First-principles data

HSE06 predicts that a substitutional Na impurity at the Ca site in CaSrSi4 (P-3m1, No. 164) (1 in 4) has a density of electronic states g(E) within roughly 0.4 eV on either side of the Fermi level of 0.133 states/eV per atom.
PBEsol gives a substitutional Au impurity at the Zn site in Zn2IrSr (P63/mmc, No. 194) (1 in 16) a density of electronic states g(E) within roughly 0.4 eV on either side of the Fermi level of 0.508 states/eV per atom.
OFR2 predicts that a neutral Rh-on-Ag antisite in Ag2RhCl6 (R-3) (36-atom cell) has a density of electronic states g(E) within roughly 0.4 eV on either side of the Fermi level of 0.634 states/eV per atom.
r2SCAN predicts that a neutral Ga-on-Sc antisite defect (14-fold site) in Ga2Sc5Si (Fmmm, No. 69) (32-atom cell) has a density of electronic states g(E) within roughly 0.4 eV on either side of the Fermi level of 0.889 states/eV per atom.
r2SCAN gives a neutral Mo-on-Si antisite defect (next to 4 Mo, 2 Si and 4 Ta) in Mo2WTa2Si3 (C2/c, No. 15) (32-atom cell) a density of electronic states g(E) within roughly 0.4 eV on either side of the Fermi level of 0.540 states/eV per atom.
PBEsol predicts that a substitutional Cl impurity at the P site in Y8GeP3Se4 (R-3m, No. 166) (1 in 6) has a density of electronic states g(E) within roughly 0.4 eV on either side of the Fermi level of 0.331 states/eV per atom.
LDA predicts that RhIr5Hf6 (P-1, No. 2) has a density of electronic states g(E) within roughly 0.4 eV on either side of the Fermi level of 0.470 states/eV per atom.
SOGGA predicts that Heusler Co2FeGe (Fm-3m, No. 225) has a density of electronic states g(E) within roughly 0.4 eV on either side of the Fermi level of 1.131 states/eV per atom and a max. atomic spin moment m_s of 2.769 Bohr magnetons.
vdW-DF3-opt2 predicts that neutral H in an interstitial position in AlIn3Sb4 (P-1, No. 2) (32-atom cell) has a density of electronic states g(E) within roughly 0.4 eV on either side of the Fermi level of 0.545 states/eV per atom.
PBEsol gives a substitutional Cu impurity at the Al site (site 2 of 2) in Zr2Al4C5 (C2/m, No. 12) (1 in 12) (remark: doubtful: it relaxed to a cell whose proportions differ from the given one's by over 8%) a density of electronic states g(E) within roughly 0.4 eV on either side of the Fermi level of 0.260 states/eV per atom.
PBEsol predicts that Ba3Nb2TiO9 (P-3m1) has a density of electronic states g(E) within roughly 0.4 eV on either side of the Fermi level of 0.229 states/eV per atom.
HSE06 gives TaTi2Ge2 (P4/mbm, No. 127) a density of electronic states g(E) within roughly 0.4 eV on either side of the Fermi level of 0.350 states/eV per atom, a Voigt–Reuss–Hill shear modulus of 100.7 GPa, an isotropic Young's modulus in the Voigt–Reuss–Hill (VRH) scheme of 252.1 GPa, a c11 of 330.0 GPa, a c12 of 116.8 GPa and a c13 of 111.8 GPa.
HSE06 predicts that a neutral Cu-on-P antisite defect (site 1 of 3) in Cu3AgSr2P4 (P-4m2, No. 115) (30-atom cell) has a density of electronic states g(E) within roughly 0.4 eV on either side of the Fermi level of 0.250 states/eV per atom.
HSE06 gives a neutral Au-on-Ni antisite defect in AuNi4Sc (F-43m, No. 216) (24-atom cell) a density of electronic states g(E) within roughly 0.4 eV on either side of the Fermi level of 0.464 states/eV per atom.
r²SCAN-L gives a neutral Ti-site vacancy (11-fold site) in AlTi6As2 (P31m, No. 157) (27-atom cell) (remark: doubtful: a label or description may not fit the structure that was computed) a density of electronic states g(E) within roughly 0.4 eV on either side of the Fermi level of 0.829 states/eV per atom.
MS0 predicts that TaVCSi (P-3m1, No. 164) has a density of electronic states g(E) within roughly 0.4 eV on either side of the Fermi level of 0.387 states/eV per atom.
SCAN+rVV10 predicts that a substitutional Cu impurity at the Pt site in a sheet of PdPtTe3S (1 in 4) (remark: doubtful: the cell isn't fully relaxed) has a density of electronic states g(E) within roughly 0.4 eV on either side of the Fermi level of 0.385 states/eV per atom.
r²SCAN+SOC gives B substituting for N in Nb2CN (Cmc21) (1 in 8) a density of electronic states g(E) within roughly 0.4 eV on either side of the Fermi level of 0.577 states/eV per atom.
PBEsol gives In2Cu4TiMg (P4/mmm, No. 123) a density of electronic states g(E) within roughly 0.4 eV on either side of the Fermi level of 0.350 states/eV per atom.
PBEsol gives ScTi15Ni8 (R-3m) a density of electronic states g(E) within roughly 0.4 eV on either side of the Fermi level of 1.400 states/eV per atom.
r²SCAN+rVV10 gives CuAl2-type iron digermanide a density of electronic states g(E) within roughly 0.4 eV on either side of the Fermi level of 0.400 states/eV per atom, a spin polarisation in the vicinity of the Fermi level of -5.75 % and a max. atomic spin moment m_s of 2.007 Bohr magnetons. When it is measured, the ordered moment is 1.2 μB (for Fe).
HSE06 gives a substitutional Ti impurity at the Hf site in NiNbHfGe2 (C2/m, No. 12) (1 in 6) a density of electronic states g(E) within roughly 0.4 eV on either side of the Fermi level of 0.367 states/eV per atom.
r2SCAN gives La9ScSn2 (P4/mmm) a density of electronic states g(E) within roughly 0.4 eV on either side of the Fermi level of 1.280 states/eV per atom.
r2SCAN predicts that Ti2W3C2N3 (P3m1) has a density of electronic states g(E) within roughly 0.4 eV on either side of the Fermi level of 0.295 states/eV per atom, a spin polarisation in the vicinity of the Fermi level of -11.20 % and a max. atomic spin moment m_s of 0.534 Bohr magnetons.
r²SCAN+SOC predicts that a substitutional Pt impurity at the Ag site (site 1 of 3) in In3Ag5 (Cmmm, No. 65) (1 in 20) has a density of electronic states g(E) within roughly 0.4 eV on either side of the Fermi level of 0.309 states/eV per atom.
OFR2 predicts that a substitutional Co impurity at the Ni site in In5Ni2Zr (C2/m, No. 12) (1 in 8) has a density of electronic states g(E) within roughly 0.4 eV on either side of the Fermi level of 0.433 states/eV per atom.
PBEsol predicts that Al2Ti3Hf2C3 (R-3m, No. 166) has a density of electronic states g(E) within roughly 0.4 eV on either side of the Fermi level of 0.336 states/eV per atom.
TM gives the neutral Ti self-interstitial in In2FeTi6 (P-62m, No. 189) (27-atom cell) a density of electronic states g(E) within roughly 0.4 eV on either side of the Fermi level of 1.125 states/eV per atom.
PBEsol gives a neutral Ba-site vacancy (6-fold site) in CuAuBa2 (Amm2, No. 38) (24-atom cell) a density of electronic states g(E) within roughly 0.4 eV on either side of the Fermi level of 0.692 states/eV per atom.
PBEsol gives Ti substituting for Ta (site 2 of 7) in Ta15Nb (Cmmm) (1 in 45) a density of electronic states g(E) within roughly 0.4 eV on either side of the Fermi level of 1.345 states/eV per atom.
PBEsol predicts that In2NiLu (Cmcm, No. 63) has a density of electronic states g(E) within roughly 0.4 eV on either side of the Fermi level of 0.426 states/eV per atom, a Voigt–Reuss–Hill shear modulus of 44.67 GPa, an isotropic Young's modulus in the Voigt–Reuss–Hill (VRH) scheme of 116.0 GPa, a largest normal-mode wavenumber at the simulation cell's Brillouin-zone center of 208.2 1/cm, a Poisson's ratio (Hill) of 0.298 and an isotropic aggregate V_P of 3.960 km/s.
r2SCAN predicts that a substitutional Sn impurity at the As site (next to 4 Ga) in Al2Ga3N3As2 (R3m, No. 160) (25% Sn) has a density of electronic states g(E) within roughly 0.4 eV on either side of the Fermi level of 0.152 states/eV per atom.